Computed values

Compound & Space group & System & Theory & Remark & Result & observed \\
\hline
CoB2 & P63/mmc & on the lattice of RuB2 & HSE & - & calculated band gap 0.0 eV & - \\
Lu$_4$InGaN$_6$ & P2/m & - & GGA-PBEsol & doubtful & mean electronic relative permittivity 9.719; long-wavelength refractive index (mean over directions) 3.118 & - \\
Mg$_2$Zn$_3$S$_3$Te$_2$ & R3m & +2% [1-100] uniaxial strain, lateral dimensions fixed & CAM-B3LYP & doubtful: the k-mesh, or the interpolation on it, may be too coarse & calculated band gap 4.8 eV & - \\
Be$_2$CdZnTe$_4$ & I-4 & - & mTASK & - & hole mass (harmonic mean over directions) 0.300 m_e & - \\
K$_2$YBiS$_4$ & P2/m & - & mBEEF & - & energy of formation -1.5 eV per atom & - \\
Li$_2$PbI$_4$ & C2/m & - & LAK & - & calculated smallest direct gap 3.343 eV & - \\
CuInTe$_2$ & I-42d & - & BEEF-vdW & - & lowest optical phonon at the zone centre (negative if imaginary) 45.89 cm⁻¹ & - \\
V2Pt3 & I4/mmm & - & GGA-PBEsol & - & density of states within about 0.2 eV of the Fermi level 0.671 states/eV per atom; shear modulus (Hill average) 137.3 GPa; Young's modulus (Hill average) 352.1 GPa; elastic constant C11 555.3 GPa; elastic constant C12 90.13 GPa; elastic constant C13 173.2 GPa & - \\
ordered Mo$_{0.75}$W$_{0.25}$O$_2$ & Pm-3m & - & HISS & doubtful: the cells may be in different spin or electronic states, so their differences needn't come from the stated change & calculated band gap 2.6 eV & - \\
B$_4$PAsSb$_2$ & I-42m & (001) in-plane biaxial strain of +3% & TM & - & calculated band gap 0.4 eV & - \\
Ti$_4$Ni$_4$In$_2$BiSb & I-4 & (001) in-plane biaxial strain of -1.5% & SOGGA11 & - & volume 18 Å³ per atom & - \\
HfCu$_3$S$_4$ & I-42m & - & PET-MAD-S 1.6 (machine-learned potential) & - & lowest optical phonon at the zone centre (negative if imaginary) 68.01 cm⁻¹ & - \\
Nb2S5 & Fdd2 & - & GGA-PBEsol & - & energy of formation -0.6 eV per atom & - \\
Cu5In & P2/m & - & HSE & - & density of states within about 0.4 eV of the Fermi level 0.260 states/eV per atom & - \\
BaAuIn & P-6m2 & - & r²SCAN & - & density of states within about 0.2 eV of the Fermi level 0.601 states/eV per atom; mean Fermi velocity 5.833 10⁵ m/s; Drude plasma energy (mean over directions) 4.612 eV; Drude plasma energy (in the basal plane) 4.741 eV; Drude plasma energy (along c) 4.344 eV; resistivity times mean free path, ρλ (mean over directions) 16.16 10⁻¹⁶ Ω m² & - \\
Ti$_6$PdSn & Pm-3 & - & r²SCAN & - & volume 17 Å³ per atom & - \\
ZrP$_2$O$_6$F$_2$ & P-3m1 & - & SevenNet-0+D3(BJ) (machine-learned potential) & - & volume 14 Å³ per atom & - \\
LuIr & P63/mmc & -2.4% uniaxial strain along [0001] & GGA-PBEsol & - & volume 21 Å³ per atom & unstrained LuIr (Pm-3m): volume 18.46 Å³/atom (diffraction) \\
LiLuNiSn & F-43m & +2% biaxial strain in the (001) plane, other dimensions held & r²SCAN & - & lowest optical phonon at the zone centre (negative if imaginary) 134.5 cm⁻¹ & - \\
TaTi4C5 & I4/m & - & HSE12s & - & density of states within about 0.2 eV of the Fermi level 0.149 states/eV per atom & - \\
Sc2PtPd & Fm-3m & - & HSE & without LO-TO splitting & top optical phonon 256 cm⁻¹ & - \\
LaAg$_2$Al$_2$ & I4/mmm & - & r²SCAN & without LO-TO splitting & top optical phonon 336 cm⁻¹ & - \\
ordered BeS$_{0.5}$Te$_{0.5}$ & I-42d & - & GAM & - & elastic Debye temperature 438.9 K & - \\
stannite-type CuMn$_2$InSe$_4$ & - & (001) in-plane biaxial strain of -1.5% & GGA-PBEsol & - & calculated band gap 0.9 eV & - \\
NbNi & P4/mmm & - & GGA-PBEsol & - & bulk modulus 210 GPa & - \\
Co$_2$GaGe & Fm-3m & - & rev-vdW-DF2 & - & lowest optical phonon at the zone centre (negative if imaginary) 180.3 cm⁻¹ & - \\
Ti$_2$Ge$_5$C$_7$ & R3m & (0001) in-plane biaxial strain of +1.2% & r²SCAN0 & - & calculated smallest direct gap 3.171 eV & - \\
LiNa2AgI4 & I-42m & - & DFT-LDA & doubtful: it includes the strain energy of another functional's geometry & energy of formation -1.2 eV per atom & - \\
3R-NbS2 & R3m & - & rVV10 & - & volume 20 Å³ per atom & - \\
Zr$_2$Ti$_2$GeSi & P4mm & (001) in-plane biaxial strain of +2% & AM05 & - & volume 18 Å³ per atom & - \\
YNbO$_4$ & F-43m & - & r²SCAN & - & calculated band gap 5.3 eV & YNbO4 (C2/c): optical gap 4.4 eV (luminescence excitation spectrum) \\
Mo$_4$ZnGeC$_2$ & P-6m2 & - & HSEsol & - & density of states within about 0.2 eV of the Fermi level 0.374 states/eV per atom & - \\